{"formula": "NiAg3", "sg": "Pm-3m", "case": "(111) surface, 11.3 Å film", "xc": "DFT (r2SCAN)", "remark": "doubtful: it includes the strain energy of another functional's geometry", "surface energy [J/m²]": 1.0}
{"formula": "In4GaP3As2", "sg": "R3m", "case": "(11-20) surface, 8.3 Å film", "xc": "PBE+D3", "theoretical electronic band gap [eV]": 1.2}
{"formula": "NbTaP2", "sg": "C2", "xc": "PET-OMAD-S (machine-learned potential)", "ΔEf [eV per atom]": -1.1}
{"formula": "GaSb", "case": "(10-10) film, about 11 Å thick", "xc": "PBEsol+D3(BJ)", "theoretical lowest direct bandgap [eV]": 0.680}
{"formula": "MgZn4O5", "sg": "R3m", "xc": "MACE-MPA-0+D3(BJ) (machine-learned potential)", "Hill-averaged shear modulus GH [GPa]": 41.50, "polycrystalline Young's modulus (Hill) [GPa]": 113.0, "single-crystal elastic constant C11 [GPa]": 211.5, "single-crystal elastic constant C12 [GPa]": 107.1, "single-crystal elastic constant C13 [GPa]": 90.14, "single-crystal elastic constant C33 [GPa]": 222.7}
{"formula": "Ru2CaSrO6", "sg": "I-42m", "xc": "DFT-PBEsol", "DOS near EF (about ±0.4 eV) [states/eV per atom]": 0.590, "spin polarization ratio near the Fermi energy [%]": -19.18, "highest spin magnetic moment among all atomic sites [μB]": 1.076}
{"formula": "TaNbW2Se8", "sg": "Pmm2", "case": "As substituting for Se (site 3 of 4), 1 in 16", "xc": "r2SCAN+D3(BJ)", "substitution energy [eV]": 1.8}
{"formula": "PbSn2SSe2", "sg": "P-3m1", "case": "(10-10) surface, 10.9 Å film", "xc": "DFT-PBE", "ionization potential (IP) [eV]": 4.6}
{"formula": "Ga3AsSb2", "sg": "I-4m2", "case": "(100) surface, 8.5 Å film", "xc": "DFT (r2SCAN)", "average nearest-neighbor distance [Å]": 2.547, "slab thickness between the outermost nuclei [Å]": 7.006, "shortest nearest-neighbor distance [Å]": 2.427}
{"formula": "boron oxide", "sg": "R-3c", "case": "2D slab, 2 monolayers", "xc": "DFT (LDA)", "electron affinity χ [eV]": 2.7}
{"formula": "Al3Ga2ScN6", "sg": "Cm", "xc": "DFT (r2SCAN)", "hole effective mass (harmonic mean over directions) [mₑ]": 2.779}
{"formula": "GaAlSc4N6(010) slab", "sg": "C2/m", "case": "13.8 Å thick film", "xc": "r2SCAN+D3(BJ)", "ionization potential (IP) [eV]": 3.4}
{"formula": "Sn3S5Se", "sg": "P3m1", "case": "P_Se, 1 out of 4", "xc": "hybrid DFT (HSE06)", "theoretical maximum gap around the Fermi energy [eV]": 0.667, "theoretical energy gap between occupied and unoccupied states [eV]": 0.000, "net spin magnetisation per cell [μB]": 1, "highest spin magnetic moment among all atomic sites [μB]": 0.227}
{"formula": "c-boron nitride", "experiment": "BN (hexagonal (layered), P63/mmc): smallest direct gap 6.42 eV (film, 300 K, photocurrent excitation spectroscopy)", "xc": "DFT-PBE", "theoretical lowest direct bandgap [eV]": 8.778}
{"formula": "beta-PbO", "sg": "Pbcm", "experiment": "formation enthalpy -218.1 kJ/mol, or -1.13 eV/atom (massicot, 298.15 K)", "xc": "DFT (r2SCAN)", "remark": "doubtful: it includes the strain energy of another functional's geometry", "ΔEf [eV per atom]": -1.3}
{"formula": "Cu3KS2(100) slab", "sg": "C2/m", "case": "19.8 Å thick film", "experiment": "bulk Cu3KS2 (C2/m): band gap 1.46 eV (powder, UV-vis absorption)", "xc": "DFT-PBEsol", "theoretical electronic band gap [eV]": 0.3}
{"formula": "Al2Ti4CN(10-10) slab", "sg": "P-3m1", "case": "7.9 Å thick film", "xc": "DFT-PBEsol", "E_vac − EF [eV]": 3.4}
{"formula": "chromium niobate(100) slab", "sg": "I-4m2", "case": "3.9 Å thick film", "xc": "DFT (r2SCAN)", "net magnetic moment μ [Bohr magnetons per atom]": 0.5}
{"formula": "hexagonal close-packed lead(0001) slab", "case": "14.6 Å thick film", "experiment": "Pb (fcc, Fm-3m): mean surface energy 0.56 J/m²", "xc": "DFT-PBE", "surface energy [J/m²]": 0.3}
{"formula": "Li4Cd2SnGeS8", "sg": "Pm", "xc": "PET-OMAD-S (machine-learned potential)", "bulk modulus B0 [GPa]": 39}
{"formula": "BC8 carbon", "case": "Ga_C, 1 out of 32", "xc": "DFT (r2SCAN)", "remark": "doubtful", "average distance from the impurity site to the 4 nearest atoms [Å]": 1.874}
{"formula": "cubic dicalcium silicide(111) slab", "case": "16.6 Å thick film", "xc": "DFT (r2SCAN)", "average nearest-neighbor distance [Å]": 3.098, "slab thickness between the outermost nuclei [Å]": 14.43, "shortest nearest-neighbor distance [Å]": 3.087}
{"formula": "molybdenum phosphide(11-20) slab", "sg": "P63/mmc", "case": "8.0 Å thick film", "xc": "DFT (r2SCAN)", "E_vac − EF [eV]": 4.5}
{"formula": "Ti4ZrN5(100) slab", "sg": "C2/m", "case": "8.8 Å thick film", "xc": "BLYP", "remark": "doubtful: it includes the strain energy of another functional's geometry", "surface energy [J/m²]": 2.3}